formula & space group & lab value & method & remark & net spin moment [μ_B/atom] \\
\hline
gadolinium vanadium oxide GdVO4 & I4_1/amd & - & revPBE+D3 & in its own antiferromagnetic order & 0.00 \\
L12 YPd3 & Pm-3m & - & BLYP & - & 0.00 \\
YNi2B2C & I4/mmm & - & PBE+D3 & - & 0.00 \\
MnPSe3 & R-3 & - & r2SCANh & in its own antiferromagnetic order & 0.00 \\
L21 Cu2MnAl & - & saturation moment per atom 1.02 μB (printed as average moment per Mn atom) & HSEsol & - & 1.02 \\
B2 LuIr & - & - & MS2 & - & 0.00 \\
1T-CrTe2 & - & saturation moment per atom 0.5667 μB & GGA-PBEsol & - & 0.80 \\
gallium vanadium sulfide GaV4S8 & F-43m & saturation moment per atom 0.062 μB & vdW-DF3-opt2 & - & 0.06 \\
CeS & Fm-3m & - & SCAN & in its own antiferromagnetic order & 0.00 \\
D03 Mn3Si & - & - & r2SCAN+D4 & - & 0.25 \\
tetragonal TiBe12 & - & - & BLYP & - & 0.00 \\
GdAs & Fm-3m & - & BLYP & in its own antiferromagnetic order & 0.00 \\
rutile-type FeF2 & - & FeF2 (amorphous): saturation moment per atom 1.3 μB (film, approximate; saturated at high field, below 21 K, magnetization) & PBE0 & in its own antiferromagnetic order & 0.00 \\
potassium molybdenum oxide K3Mo10O30 & C2/m & - & PBE0 & - & 0.01 \\
Ru2MnGe & Fm-3m & - & AM05 & in its own antiferromagnetic order & 0.00 \\
TiNi austenite & - & - & r2SCANh & - & 0.99 \\
spinel MgCr2O4 & - & - & revPBE & in its own antiferromagnetic order & 0.00 \\
Gd4GaSbS9 & Aea2 & - & revPBE & in its own antiferromagnetic order & 0.00 \\
Fe2P-type Ni2P & - & - & OFR2 & - & 0.00 \\
YFe3 & R-3m & saturation moment per atom 1.25 μB & r²SCAN & - & 1.64 \\
hexagonal NbSi2 & - & - & B3LYP & - & 0.00 \\
spinel HgCr2Se4 & - & net moment 0.857 μB/atom (give or take 0.1, at 2 K, by magnetometry, on a single crystal) & B3LYP & - & 0.86 \\
Fe2SiO4 & Pnma & - & optB88-vdW & in its own antiferromagnetic order & 0.00 \\
double perovskite Cs2NaFeCl6 & - & - & revPBE+D3 & in its own antiferromagnetic order & 0.00 \\